First-principles data

At the PET-MAD-S 1.6 (machine-learned potential) level, Ba2La2Cu2Se3S3 in P-1 (superlattice period 2 + 2) shows a shear modulus (VRH average) of 24.22 GPa, a Young's modulus (Voigt–Reuss–Hill average) of 61.73 GPa, a Poisson's ratio (Hill) of 0.274, a longitudinal wave speed c_L in a polycrystal of 3.936 km/s, a shear sound speed (polycrystalline) of 2.195 km/s and a θ_D from elastic constants of 240.0 K.
According to DFT-PBEsol, tetragonal Pt2Si has a volume per atom of 15.3 A^3/atom. As measured, it has a volume of 15.49 Å³/atom (diffraction).
At the rMS-RPBEl level, Ti6SnPb in F4132 (superlattice period 2 + 2) shows a calculated band gap of 0.00 eV.
At the DFT-HSE06 level, AlB2-type CrB2 shows a density of states N(E) averaged over approximately E_F ± 0.4 eV of 0.178 states/eV per atom, a spin polarization around the Fermi energy of 29.56 % and a largest local spin magnetic moment μ_spin of 2.235 μ_B. Experiment gives CrB2 (P6/mmm) an ordered moment of 0.5 μB (for Cr, in a cycloidal order, by neutron scattering, on a very thin sample).
At the DFT-PBEsol level, Ba2Au2GaSn in P21/c (superlattice period 2 + 2) shows a calculated band gap of 0.00 eV.
According to DFT-PBEsol, K2AlInSb2 in Cm (superlattice period 3 + 3) has a formation enthalpy of -0.31 eV atom⁻¹.
According to DFT (LDA), 1T-HfTe2 in P-3m1 has a density of states N(E) averaged over approximately E_F ± 0.4 eV of 0.317 states/eV per atom, a shear modulus (VRH average) of 28.61 GPa, a Young's modulus (Voigt–Reuss–Hill average) of 69.24 GPa, an elastic tensor component C11 of 90.84 GPa, an elastic tensor component C12 of 19.69 GPa and an elastic tensor component C13 of 18.77 GPa.
According to DFT-r2SCAN, Ta4W2TiAl in P4/mmm (superlattice period 1 + 1) has a density of states N(E) averaged over approximately E_F ± 0.4 eV of 0.841 states/eV per atom.
According to PET-OMat-S (machine-learned potential), Ag2CuNi in Cmmm (superlattice period 1 + 1) has a volume per atom of 14.4 A^3/atom.
At the optB86b-vdW level, MnNiN in P2/m (superlattice period 1 + 1) shows a density of states N(E) averaged over approximately E_F ± 0.4 eV of 0.687 states/eV per atom, a spin polarization around the Fermi energy of -9.07 % and a largest local spin magnetic moment μ_spin of 1.644 μ_B.
According to r2SCAN50, GeIBr in P3m1 (superlattice period 1 + 1) has a calculated band gap of 4.97 eV.
At the DFT-r2SCAN level, CoRhIn4 in Pmmm (1 + 1 superlattice) shows a density of states N(E) averaged over approximately E_F ± 0.4 eV of 0.555 states/eV per atom.
At the DFT-PBEsol level, NbRuCoAl in F-43m shows a volume per atom of 13.7 A^3/atom.
According to DFT-r2SCAN, AgIn2 in P63/mmc has a density of states N(E) averaged over approximately E_F ± 0.4 eV of 0.335 states/eV per atom.
According to r2SCAN-L, Ga2AsP in Pmc21 (superlattice period 1 + 1) has a volume per atom of 21.5 A^3/atom.
According to DFT-PBEsol, Lu6Al2CO in P4/mmm (1 + 1 superlattice) has a density of states N(E) averaged over approximately E_F ± 0.4 eV of 0.441 states/eV per atom, a shear modulus (VRH average) of 71.99 GPa, a Young's modulus (Voigt–Reuss–Hill average) of 172.9 GPa, a Poisson's ratio (Hill) of 0.201, a longitudinal wave speed c_L in a polycrystal of 4.489 km/s and a shear sound speed (polycrystalline) of 2.746 km/s.
At the sX-LDA level, a sheet of Pb2Bi2S5 (2L, θ = 0°, S aligned over a deeper S atom) (remark: doubtful: the run may have ended in a false, metastable or unconverged electronic or spin state) shows an electron affinity χ of 5.52 eV.
According to DFT-HSE06, K2CAs2 in C2/m has a lattice parameter a of 7.078 Å, a b-axis lattice constant of 6.921 Å, a lattice constant c of 6.896 Å, a ρ of 2.477 g/cm3, a mean distance to the closest neighbouring atom of 2.273 Å and a conventional unit cell angle β of 107.7 deg.
At the r2SCAN+SOC level, MgHfNbC in P2/m (1 + 1 superlattice) shows a formation enthalpy of -0.45 eV atom⁻¹.
At the DFT-r2SCAN level, AgCuAlGaSe2Te2 in P2 (superlattice period 2 + 2) shows a volume per atom of 26.0 A^3/atom.
According to LAK, KRuO3 in Pm-3m has a density of states N(E) averaged over approximately E_F ± 0.4 eV of 0.737 states/eV per atom.
At the PET-OMat-S (machine-learned potential) level, Hf4RuRh3 in Amm2 shows a shear modulus (VRH average) of 62.01 GPa, a Young's modulus (Voigt–Reuss–Hill average) of 166.7 GPa, a highest zone-center phonon frequency of the computed cell of 191.9 cm-1, a Poisson's ratio (Hill) of 0.344, a longitudinal wave speed c_L in a polycrystal of 4.448 km/s and a shear sound speed (polycrystalline) of 2.168 km/s.
At the MACE-MPA-0 (machine-learned potential) level, Nb2Ir3Ru3 in P-6m2 (1 + 1 superlattice) shows a bulk modulus B of 324 GPa.
At the BLYP+U level, MgZnS2 in P3m1 (superlattice period 2 + 2) shows a bulk modulus B of 55 GPa.